{"compound": "Ga2Al3BAs6", "space_group": "Cm", "system": "ε_biax = -1.2% in the (010) plane", "method": "r²SCAN", "lattice parameter a [angstrom]": 20.07, "unit cell dimension b [angstrom]": 3.936, "c [angstrom]": 6.720, "theoretical density [g/cm^3]": 4.510, "average nearest-neighbor distance [angstrom]": 2.317, "shortest As–neighbor distance in the first coordination shell [angstrom]": 2.099}
{"compound": "Fe3Si", "space_group": "Fm-3m", "system": "-2.4% uniaxial strain along [001]", "experiment": "unstrained Fe3Si (Fm-3m): ordered moment 2.4 μB (for Fe)", "method": "HSE06", "N(E) within ~0.2 eV of EF [states/eV per atom]": 0.271, "spin polarization P close to the Fermi level [%]": -13.09, "largest single-site spin moment (m_max) [μ_B]": 2.950}
{"compound": "C4Cl3CoO4Si", "space_group": "R3", "method": "HSE06+D3", "V/N [A^3/atom]": 20.0}
{"compound": "Sc3O4Br", "space_group": "P4/mmm", "method": "r²SCAN", "calculated direct gap Eg,dir [eV]": 2.109}
{"compound": "Sr2LuInTe4", "space_group": "P2/m", "method": "PET-OMat-S (machine-learned potential)", "remark": "without LO-TO splitting", "highest Γ-point phonon frequency [cm-1]": 143}
{"compound": "CoAuInSb", "space_group": "P-1", "method": "r²SCAN", "N(E) within ~0.4 eV of EF [states/eV per atom]": 0.544, "configurational energy (Pmn21 ordering taken as zero) [meV atom⁻¹]": 9.463}
{"compound": "Cd5S3Te2", "space_group": "Imm2", "system": "+1.5% biaxial strain in the (010) plane, other dimensions held", "method": "PET-OMat-S (machine-learned potential)", "elastic strain energy [meV atom⁻¹]": 4.092, "direction-averaged in-plane stress σip (positive for tension) [GPa]": 1.411}
{"compound": "In3As2Sb", "space_group": "P-3m1", "system": "-2.4% uniaxial strain parallel to [0001]", "method": "r²SCAN", "average strain perpendicular to the loading direction [%]": 0.849}
{"compound": "KHgTlCl6", "space_group": "P312", "method": "r²SCAN", "modulus of rigidity (Hill average) [GPa]": 4.76, "Young's modulus E in the Hill approximation [GPa]": 13.07, "c11 [GPa]": 34.25, "c12 [GPa]": 22.27, "c13 [GPa]": 11.93}
{"compound": "Ba2InO4", "space_group": "I4/mmm", "method": "SevenNet-l3i5 (machine-learned potential)", "remark": "without LO-TO splitting", "highest Γ-point phonon frequency [cm-1]": 530}
{"compound": "Mn4Co3Pt", "space_group": "P4/mmm", "method": "PBEsol", "calculated energy band gap [eV]": 0.00}
{"compound": "Sn5S6Te4", "space_group": "P3m1", "system": "+0.8% biaxial strain in the (0001) plane", "method": "HSE06+D3(BJ)", "N(E) within ~0.4 eV of EF [states/eV per atom]": 0.142}
{"compound": "PbIn2SnO6", "space_group": "R-3", "method": "HLE17", "remark": "doubtful", "harmonic average of the effective mass of holes over crystal directions [m_0]": 1.650}
{"compound": "Fe2Ga2O5", "space_group": "P-3m1", "system": "spins alternating (11-20) planes", "method": "r2SCAN-L", "N(E) within ~0.4 eV of EF [states/eV per atom]": 0.339, "largest single-site spin moment (m_max) [μ_B]": 3.621}
{"compound": "Co2HfSi2", "space_group": "I4/mmm", "system": "+2% uniaxial strain parallel to [110]", "method": "HSE06", "calculated energy band gap [eV]": 0.00}
{"compound": "InAl4PSb4", "space_group": "I-4", "system": "at 1.5 GPa", "method": "GW (G0W0 from HSE06)", "calculated energy band gap [eV]": 1.83}